First-principles data

compound & space group & case & method & result & lab value \\
\hline
InGa2Al2N5 & No. 119 & - & BLYP+D3(BJ) & computed smallest direct gap 1.686 eV & - \\
BSe & R-3m & - & DD-r2SCANH & computed smallest direct gap 4.128 eV & - \\
thallium aluminum molybdate & No. 164 & - & HSE06 & computed smallest direct gap 5.317 eV & - \\
indium monosulfide & No. 166 & under +1.5% shear between [11-20] and [0001] & r2SCANh & computed smallest direct gap 1.808 eV & unstrained InS (orthorhombic, Pnnm): smallest direct gap = 2.58 eV (single crystal, 10 K, optical absorption) \\
TiSi3C4 & No. 156 & +1.6% uniaxial strain parallel to [0001] & DD-RSH-CAM & computed smallest direct gap 2.169 eV & - \\
Y2AlInO6 & No. 8 & under biaxial strain of -3% in the (100) plane, other dimensions fixed & N12-SX & computed smallest direct gap 5.058 eV & - \\
Ba2Lu2O5 & No. 123 & +3% (001) biaxial strain & HSE06 & computed smallest direct gap 3.433 eV & - \\
AlBN2 & P-4m2 & - & HSE06 & computed smallest direct gap 4.448 eV & - \\
In2SSeTe & No. 11 & lattice parameters set to Sb2SSeTe values & HSE06+D3(BJ) & computed smallest direct gap 0.994 eV & - \\
RbLi2Sb & R3m & - & LC-ωPBE & computed smallest direct gap 4.763 eV & - \\
LiAgGa2S4 & No. 82 & - & DD-RSH-CAM & computed smallest direct gap 3.832 eV & - \\
TiSiC2 & No. 186 & -4.5% (10-10) biaxial strain & PBEsol & computed smallest direct gap 0.968 eV & - \\
vacancy-ordered double perovskite rubidium hexachlorozirconate & - & - & HSE06 & computed smallest direct gap 5.038 eV & - \\
PbO & I4/m & - & rVV10 & computed smallest direct gap 1.655 eV & PbO (P4/nmm): smallest direct gap = 2.84 eV (300 K, optical absorption) \\
HfTiN2O & I4mm & - & r2SCAN0 & computed smallest direct gap 3.542 eV & - \\
lanthanum diselenide & No. 71 & - & HSE06 & computed smallest direct gap 2.039 eV & - \\
PbZn3SSe3 & No. 156 & - & DSH & computed smallest direct gap 2.362 eV & - \\
Sn3Si5GeC3 & No. 8 & -1.5% (001) biaxial strain & HSE06 & computed smallest direct gap 0.309 eV; energy relative to the unstrained cell 6.945 meV/atom; mean in-plane stress, positive in tension -4.206 GPa & - \\
CrVO4-type gallium phosphate & - & - & r2SCAN+D3(BJ) & computed smallest direct gap 4.420 eV & GaPO4 (P3121): band gap = 7.1 eV \\
zirconia & No. 166 & - & HSE06+D3(BJ) & computed smallest direct gap 5.780 eV & ZrO2 (monoclinic, P21/c): smallest direct gap = 5.3 eV (electron energy loss spectroscopy) \\
Mg2ZnO3 & No. 71 & at 2 gigapascals & PBEsol & computed smallest direct gap 3.606 eV & - \\
AlBiSe & No. 11 & +2.4% uniaxial strain parallel to [010] & r2SCAN+D3(BJ) & computed smallest direct gap 1.123 eV & - \\
K2NaTa3O9 & No. 164 & - & HSE06 & computed smallest direct gap 3.867 eV & - \\
Mg2CdHgSe4 & No. 6 & lattice parameters set to Mg2CdHgTe4 values & DD-r2SCANH & computed smallest direct gap 2.080 eV & - \\